DFT results

Q: What does DFT-PBEsol give for orthorhombic K3Na6As2P [Immm] (+3% biaxial strain in (010), no Poisson relaxation)?
A: The theoretical energy band gap is 0.4 eV.

Q: What does HISS give for tetragonal K2GaH5 (potassium gallium hydride) [P4/mmm]?
A: The theoretical energy band gap is 2.4 eV.

Q: What does DD-RSH-CAM give for trigonal ordered ZnS0.5Se0.5 [P3m1]?
A: The theoretical energy band gap is 3.1 eV.

Q: What does hybrid DFT (HSE06) give for monoclinic NaLiCdI4 (sodium lithium cadmium iodide) [P2/m]?
A: The theoretical energy band gap is 3.3 eV.

When unstrained NiGa2S4 (P-3m1) is measured, the band gap is 1.6 eV (0 K, indirect absorption edge against temperature).
Task: estimate the hybrid DFT (HSE06) result for monoclinic nickel gallium sulfide [C2/m] (uniaxial [010] strain of -3%).
Answer: theoretical energy band gap 1.8 eV

Q: What does hybrid DFT (HSE06) give for monoclinic K4SnPbSe2Te2 [Pm]?
A: The theoretical energy band gap is 1.4 eV.

Task: estimate the MN12-SX result for rhombohedral diphosphorus trisulfide [R-3m].
Answer: theoretical energy band gap 0.7 eV

Q: What does M06 give for tetragonal GaAl2As2Bi [I-4m2] (constrained to the GaAl2As2Sb lattice)?
A: The theoretical energy band gap is 1.6 eV.

Q: What does HISS give for monoclinic ordered In0.2Sc0.2Ga0.2Al0.4N [Cm]?
A: The theoretical energy band gap is 3.9 eV.

Task: estimate the hybrid DFT (HSE06) result for monoclinic SrGe2Br5Cl [Cm].
Answer: theoretical energy band gap 3.3 eV

Q: What does hybrid DFT (HSE06) give for Heusler FeCo2Ge?
A: The theoretical energy band gap is 0.0 eV.

Task: estimate the hybrid DFT (HSE06) result for orthorhombic Sc2ZrN3 (scandium zirconium nitride) [Immm] (uniaxial [010] strain of -0.5%).
Answer: theoretical energy band gap 0.0 eV

Q: What does DD-RSH-CAM give for rhombohedral MgTiN2 (magnesium titanium nitride) [R-3m]?
A: The theoretical energy band gap is 1.5 eV.

Q: What does DD-r2SCANH give for tetragonal Ba3PtO4 (barium platinum oxide) [I4/mmm] ((001) in-plane biaxial strain of +1%)?
A: The theoretical energy band gap is 3.7 eV.

Q: What does DFT-PBEsol give for TiHf2B6 [P6/mmm] (on the lattice of ScHf2B6)?
A: The theoretical energy band gap is 0.0 eV.

Q: What does hybrid DFT (HSE06) give for monoclinic MgBeZn4Se2Te4 [Cm]?
A: The theoretical energy band gap is 2.5 eV.

Task: estimate the DFT (LDA) result for Mg4Zn3HgAs4 [P1].
Answer: theoretical energy band gap 0.0 eV

Task: estimate the hybrid DFT (HSE06) result for trigonal La-Mg-Ga compound La3Mg2Ga [P-3m1] (constrained to the La3In2Ga lattice).
Answer: theoretical energy band gap 0.0 eV

Task: estimate the sX-LDA result for trigonal InAl5As3Sb3 [P3m1] ((11-20) in-plane biaxial strain of -0.5%).
Answer: theoretical energy band gap 0.7 eV

Task: estimate the DFT (r2SCAN) result for monoclinic ScAg3As2O8 [C2/m] (at a pressure of 6 GPa) (remark: doubtful: two programs disagree under PBEsol).
Answer: theoretical energy band gap 1.4 eV

Q: What does HSEsol give for orthorhombic SrPdH4 (strontium palladium hydride) [Immm]?
A: The theoretical energy band gap is 2.1 eV.

Q: What does DFT (r2SCAN) give for monoclinic Sr2CaAu3Si6 (strontium calcium gold silicide) [C2/m] (constrained to the Sr2CaPd3Si6 lattice) (remark: doubtful: it relaxed to a cell whose proportions differ from the given one's by over 8%)?
A: The theoretical energy band gap is 0.0 eV.

Q: What does DFT (LDA) give for Au4CuSn3 [Pmm2] (remark: doubtful: it relaxed to a cell whose proportions differ from the given one's by over 8%)?
A: The theoretical energy band gap is 0.0 eV.

Q: What does hybrid DFT (HSE06) give for tetragonal Ba-Sc-Al compound BaScAl [P4/nmm] (constrained to the BaScSn lattice)?
A: The theoretical energy band gap is 0.0 eV.

As measured, AgGaS2 (I-42d) has a band gap of 2.7 eV.
Task: estimate the hybrid DFT (HSE06) result for monoclinic silver gallium sulfide [Cc].
Answer: theoretical energy band gap 2.3 eV

Experimentally, La4Ti3O12 (R-3) has an optical gap of 3.9 eV (at an unstated temperature, from a diffuse-reflectance Tauc plot, on a powder).
Task: estimate the DD-RSH-CAM result for rhombohedral La4Ti3O12 (lanthanum titanium oxide) [R-3] ((0001) in-plane biaxial strain of +2.25%).
Answer: theoretical energy band gap 5.4 eV

Q: What does HSEsol give for cubic Ir2Si (iridium silicide) [Fm-3m]?
A: The theoretical energy band gap is 0.0 eV.

Q: What does DFT (r2SCAN) give for rhombohedral ordered In0.75Ga0.25Sb [R3m]?
A: The theoretical energy band gap is 0.0 eV.

Task: estimate the DFT-PBEsol result for orthorhombic Fe-Ru-Ga compound FeRuGa6 [Pmn2_1].
Answer: theoretical energy band gap 0.3 eV

Task: estimate the M11 result for tetragonal YScCu2O2Te2 [P4mm].
Answer: theoretical energy band gap 5.7 eV

In experiments on unstrained PbTe (phase not stated), the band gap is 0.3 eV (300 K, direct, at L point).
Q: What does TM give for hexagonal lead telluride [P6_3/mmc] ((11-20) in-plane biaxial strain of +2.4%) (remark: doubtful: the gap is so narrow that the bands may be crossed or inverted)?
A: The theoretical energy band gap is 0.1 eV.

Task: estimate the HSE12s result for cubic Mg-Er compound Mg2Er [Fd-3m].
Answer: theoretical energy band gap 0.0 eV